First-principles data

As measured, ZnCN2 (I-42d) has a band gap of 4.32 eV (indirect gap). Calculations on zinc carbodiimide in I-42d, No. 122 with GW (G₀W₀@r2SCAN) yield a calculated smallest direct band-gap energy Eg,dir of 6.06 eV, a QP weight at the VBM of 0.79, a Z factor at the conduction band edge of 0.84, a calculated band gap in the presence of spin-orbit coupling of 5.63 eV and a calculated minimum direct band gap with spin-orbit coupling of 6.06 eV. Calculations on Rb2MgGeCl6 in Fm-3m with HSE yield a calculated smallest direct band-gap energy Eg,dir of 4.39 eV and a calculated band gap in the presence of spin-orbit coupling of 4.00 eV. Calculations on Ag3Ga8InSe14 in Cm, No. 8 with HSE yield a calculated smallest direct band-gap energy Eg,dir of 2.62 eV and a calculated band gap in the presence of spin-orbit coupling of 2.48 eV. Calculations on AsCu2O4 in P-1, No. 2 with r2SCAN+U yield a calculated smallest direct band-gap energy Eg,dir of 0.82 eV. With HSE, we obtain for La2NiO6Os in R-3, No. 148 a calculated smallest direct band-gap energy Eg,dir of 1.96 eV. Calculations on O6SnSr2Zr in P2_1/c, No. 14 with HSE yield a calculated smallest direct band-gap energy Eg,dir of 6.00 eV, a calculated band gap in the presence of spin-orbit coupling of 5.93 eV and a calculated minimum direct band gap with spin-orbit coupling of 6.01 eV. With HSE, we obtain for cryolite-type CuF6Na3 a calculated smallest direct band-gap energy Eg,dir of 4.45 eV. With HSE, we obtain for Cl2CuO12Te4Zn4 in P-1, No. 2 a calculated smallest direct band-gap energy Eg,dir of 3.84 eV and a calculated band gap in the presence of spin-orbit coupling of 3.77 eV. Experiment gives BaCu2SnS4 (P3121) a band gap of 1.96 eV (powder, 295 K, diffuse reflectance) and a band gap of 1.88 eV (UV-vis diffuse reflectance). With HSE, we obtain for barium copper tin sulfide in P3_121, No. 152 a calculated smallest direct band-gap energy Eg,dir of 1.62 eV, a calculated band gap in the presence of spin-orbit coupling of 1.60 eV and a calculated minimum direct band gap with spin-orbit coupling of 1.61 eV. Calculations on Pb2Se6SnSr3 in C2/m, No. 12 with r2SCAN+rVV10 yield a calculated smallest direct band-gap energy Eg,dir of 1.58 eV and a calculated band gap in the presence of spin-orbit coupling of 1.27 eV. With HSE, we obtain for CaCeF6Na in P3, No. 143 a calculated smallest direct band-gap energy Eg,dir of 4.83 eV. Calculations on GeLi2S4Si in Pmn2_1, No. 31 with r²SCAN yield a calculated smallest direct band-gap energy Eg,dir of 2.40 eV.